Calculated properties

At the HSE level, Sn2SSe2Te (space group P3m1) shows a computed band-gap energy of 0.00 eV.
According to DSH, rhombohedral MgZnSeTe (space group R3m, No. 160) (+0.8% biaxial strain parallel to (0001)) has a computed band-gap energy of 2.86 eV.
In the lab, unstrained CdAl2S4 (tetragonal, I-4) shows a band gap of 4.2 eV (approximate). At the HSE level, tetragonal cadmium thioaluminate (space group I-4, No. 82) (using the CdAl2Se4 cell parameters) shows a computed band-gap energy of 3.25 eV.
At the r²SCAN+SOC level, orthorhombic NbMo3 (space group Immm, No. 71) (at 8 gigapascals) shows a computed band-gap energy of 0.00 eV.
Experiment gives Cd2BaP2 (P-3m1) a band gap of 1.46 eV (powder, photoluminescence). According to PBE0, tetragonal Cd2BaP2 (space group I4/mmm, No. 139) has a computed band-gap energy of 1.31 eV.
Experiment gives GaAlO3 (alloy, R-3c) a band gap of 6.45 eV (film, XPS energy-loss onset). According to DD-RSH-CAM, rhombohedral GaAlO3 (space group R-3, No. 148) has a computed band-gap energy of 7.88 eV.
At the HISS level, tetragonal MgHf2Rh (space group P4mm, No. 99) (at 6 gigapascals) shows a computed band-gap energy of 0.00 eV.
At the GGA-PBEsol level, monoclinic CaHfGeO5 (space group C2/c, No. 15) shows a computed band-gap energy of 3.73 eV.
At the HSE03 level, rhombohedral MgCdPd3Si (space group R3m, No. 160) shows a computed band-gap energy of 0.00 eV.
At the HSE level, orthorhombic CaMgSeS (space group Amm2, No. 38) (uniaxial strain ∥ [010]: -3.6%, transverse dimensions constant) shows a computed band-gap energy of 3.61 eV.
At the r²SCAN+SOC level, triclinic Ga3Sb3Te4Se2 (space group P-1, No. 2) shows a computed band-gap energy of 0.00 eV.
Measurements on CaO (Fm-3m) find a band gap of 7.0 eV. At the DFT-LDA level, B2 quicklime shows a computed band-gap energy of 2.58 eV.
At the HISS level, orthorhombic CoNi3Cu2Sn2 (space group Fmmm, No. 69) (at 1.5 gigapascals) shows a computed band-gap energy of 0.00 eV.
At the RS-DDH level, monoclinic BeZnCd2S2Se2 (space group Pm, No. 6) shows a computed band-gap energy of 2.76 eV.
At the HISS level, hexagonal Sc3ZnO (space group P6_3/m, No. 176) shows a computed band-gap energy of 0.00 eV.
As measured, GeTe2 (phase not stated) has an optical gap of 0.84 eV (film, annealed at 60 °C, partly crystallised, Tauc plot). According to DFT-LDA, 1T-GeTe2 (space group P-3m1) has a computed band-gap energy of 0.00 eV.
According to HSE, tetragonal Ta2Nb (space group P4/nmm, No. 129) has a computed band-gap energy of 0.00 eV.
At the HSE level, tetragonal AgLi2PS4 (space group I-42m, No. 121) (+4.5% [100]/[001] shear strain) shows a computed band-gap energy of 3.29 eV.
At the HSE06+D3(BJ) level, rhombohedral RaIn2Br6 (space group R3, No. 146) shows a computed band-gap energy of 3.48 eV.
At the PBE0+SOC level, ZnPbF6 (space group R-3) (+1% uniaxial strain along [1-100]) shows a computed band-gap energy of 4.95 eV.
According to HSE, hexagonal YPd2Al (space group P6_3/mmc, No. 194) (at 6 gigapascals) has a computed band-gap energy of 0.00 eV.
According to HSE, monoclinic In2Ga2AsP2Sb (space group P2, No. 3) (+1% biaxial strain parallel to (100)) has a computed band-gap energy of 0.52 eV.
According to HSE, orthorhombic LaAg2Pt3 (space group Cmmm, No. 65) has a computed band-gap energy of 0.00 eV.
According to B1WC, cubic Ba2RuInO6 (space group Fm-3m, No. 225) (+1.5% biaxial strain parallel to (111)) (remark: not the ground state) has a computed band-gap energy of 2.08 eV.